compound & symmetry & case & method & remark & result & experimental value \\
\hline
tetragonal Al2CuAg(110) & P4mm, tetragonal & 7.9 Å film & GGA-PBEsol & - & average DOS within approximately ±0.2 eV of the Fermi level 0.385 states/eV per atom & - \\
hexagonal Rh3LaB2 & P6/mmm, hexagonal & neutral lanthanum vacancy (V_La), 36-atom cell & r²SCAN & - & average outward relaxation of the first-neighbor shell around the defect -0.038 Å; largest host-atom relaxation distance 0.512 Å & - \\
monoclinic SbNbSe4 & P2/m, monoclinic & - & rVV10 & doubtful: it includes the strain energy of another functional's geometry & E_f -0.4 eV atom⁻¹ & - \\
orthorhombic AlMgB4 & Immm, orthorhombic & neutral magnesium vacancy (V_Mg), 24-atom cell, from the pure elements & SevenNet-0 (machine-learned potential) & - & formation enthalpy 1.0 eV & - \\
beta-trigermanium tetranitride(0001) & - & 4.7 Å film & HSE06@PBE & - & calculated smallest direct gap 1.282 eV & - \\
orthorhombic MoPtO4 & Cmmm, orthorhombic & - & GGA-PBEsol & - & unit cell dimension a 6.535 Å; unit-cell parameter b 6.723 Å; lattice parameter c 3.012 Å & - \\
rhombohedral Al5P3As2 & R3m, rhombohedral & - & GGA-PBEsol & - & bulk elastic modulus 81 GPa & - \\
orthorhombic Ni3CoSi8 & Pmmm, orthorhombic & silicon-site antimony (Sb_Si) (next to 1 Co and 3 Ni), 1 in 16 & r²SCAN & - & average DOS within approximately ±0.4 eV of the Fermi level 0.233 states/eV per atom & - \\
L12 Au3Pd & - & neutral nitrogen at an interstitial site (N_i), 32-atom cell & GGA-PBE & - & average DOS within approximately ±0.4 eV of the Fermi level 0.352 states/eV per atom & - \\
trigonal ZrHf2S6 & P-31m, trigonal & sheet, 2 layers & SevenNet-0+D3(BJ) (machine-learned potential) & - & cleaving energy 0.4 J m⁻² & - \\
orthorhombic MoWTe4 & Pmmn, orthorhombic & - & DFT-LDA & doubtful & electron effective mass 0.49 mₑ & - \\
orthorhombic Zr3HfCN3 & Amm2, orthorhombic & - & r²SCAN & - & calculated energy band gap 0.0 eV & - \\
orthorhombic NbVO4(100) & Imm2, orthorhombic & 4.0 Å film & optB88-vdW & - & conduction band minimum below the vacuum level 4.0 eV & - \\
tetragonal PbSnMg6O2 & I4/mmm, tetragonal & oxygen-site boron (B_O), 1 in 6 & GGA-PBE & - & average DOS within approximately ±0.4 eV of the Fermi level 0.281 states/eV per atom & - \\
MnFe2Ni & P4/mmm & - & GGA-PBE & doubtful: it includes the strain energy of another functional's geometry & E_f 0.1 eV atom⁻¹ & - \\
CdI2-type magnesium diiodide & - & - & r2SCAN+D3(BJ) & - & volume per atom 34 Å³ per atom & volume = 34.18 Å³/atom (150 K, diffraction) \\
tetragonal NbTiC2 & P4/mmm, tetragonal & - & WC & - & average DOS within approximately ±0.2 eV of the Fermi level 0.317 states/eV per atom; Fermi velocity averaged over the Fermi surface 6.276 10⁵ m/s & - \\
tetragonal GeSc2Se4 & I-4m2, tetragonal & - & DFT-LDA & doubtful: it includes the strain energy of another functional's geometry & E_f -1.2 eV atom⁻¹ & - \\
ilmenite cadmium metastannate & - & - & GGA-PBE & doubtful: it includes the strain energy of another functional's geometry & E_f -1.3 eV atom⁻¹ & - \\
Ti3InO6 & R3 & - & SevenNet-0 (machine-learned potential) & - & bulk elastic modulus 107 GPa & - \\
trigonal Ga3Pt2 & P-3m1, trigonal & platinum-site nickel (Ni_Pt), 1 in 12 & GGA-PBEsol & - & substitution energy E_sub 0.6 eV & - \\
LiCd & - & (111) film, about 8 Å thick, with Zn for the outermost Cd & PBE+D3(BJ) & - & average DOS within approximately ±0.2 eV of the Fermi level 0.473 states/eV per atom & - \\
monoclinic Sn4Ni3 & C2/m, monoclinic & - & DFT-LDA & doubtful: it includes the strain energy of another functional's geometry & E_f -0.1 eV atom⁻¹ & formation enthalpy = -168 kJ/mol (298 K) \\
Al2CTe & R3m & (11-20) surface, 12.7 Å film & HSEsol & - & calculated smallest direct gap 1.151 eV & - \\